Calculated properties

According to r2SCANh, stannite Cu2HgGeS4 has a calculated maximum gap around the Fermi energy of 0.992 eV and a calculated occupied-unoccupied gap of 0.992 eV. In experiments on Cu2HgGeS4 (high-temperature orthorhombic, Pmn21), the band gap is 1.6 eV.

According to HSE06, a free-standing 2D crystal of Hf2TiS5Se has a calculated maximum gap around the Fermi energy of 1.354 eV and a calculated occupied-unoccupied gap of 1.354 eV.

At the HSE06 level, Br substituting for S in Cu2HgSnS2Se2 (C2) (1 in 8) shows a calculated maximum gap around the Fermi energy of 0.306 eV and a calculated occupied-unoccupied gap of 0.000 eV.

According to HSE06, Si substituting for O (site 1 of 4) in Ba2ZnO3 (C2/c) (1 in 12) has a calculated maximum gap around the Fermi energy of 1.710 eV and a calculated occupied-unoccupied gap of 1.710 eV.

According to HSE06, Li-site Zn (4-fold site) in K2Li3I5 (C2/m) (substituted fraction x = 1/9) has a calculated maximum gap around the Fermi energy of 2.505 eV, a calculated occupied-unoccupied gap of 1.087 eV, a total spin moment per cell of 1 Bohr magnetons and a maximum site-projected spin moment of 0.429 Bohr magnetons.

At the r2SCAN level, In-site Y in cubic indium germanate (substituted fraction x = 1/8) shows a calculated maximum gap around the Fermi energy of 2.247 eV and a calculated occupied-unoccupied gap of 2.247 eV. When undoped In2Ge2O7 (C2/m) is measured, the band gap is 4.43 eV.

At the HSE06 level, a neutral Cr-on-Tl antisite in TlCrF6 (R-3) (32-atom cell) shows a calculated maximum gap around the Fermi energy of 3.736 eV, a calculated occupied-unoccupied gap of 3.736 eV, a total spin moment per cell of 15 Bohr magnetons and a maximum site-projected spin moment of 2.871 Bohr magnetons.

At the rMS-RPBEl level, Ag2ZnSiS4 (Pc) shows a calculated maximum gap around the Fermi energy of 2.140 eV and a calculated occupied-unoccupied gap of 2.140 eV. Measurements on it find an optical gap of 3.28 eV (at an unstated temperature, by diffuse reflectance spectroscopy).

At the HISS level, Sr-site Ba (5-fold site) in Sr5O4 (I4/m) (substituted fraction x = 1/20) shows a calculated maximum gap around the Fermi energy of 2.959 eV and a calculated occupied-unoccupied gap of 0.594 eV.

At the HISS level, P-site Se (site 5 of 5) in Ba2P7I (P21/m) (substituted fraction x = 1/28) shows a calculated maximum gap around the Fermi energy of 1.221 eV, a calculated occupied-unoccupied gap of 1.221 eV, a total spin moment per cell of 1 Bohr magnetons and a maximum site-projected spin moment of 0.222 Bohr magnetons.

At the r2SCAN+D3(BJ) level, N-site C in Ba4N2FBr (R-3m) (substituted fraction x = 1/8) shows a calculated maximum gap around the Fermi energy of 0.568 eV and a calculated occupied-unoccupied gap of 0.568 eV.

According to HSEsol, Pd-site Ir in Cs2PdSb2 (C2/c) (substituted fraction x = 1/6) has a calculated maximum gap around the Fermi energy of 1.011 eV, a calculated occupied-unoccupied gap of 1.011 eV, a total spin moment per cell of 1 Bohr magnetons and a maximum site-projected spin moment of 0.684 Bohr magnetons.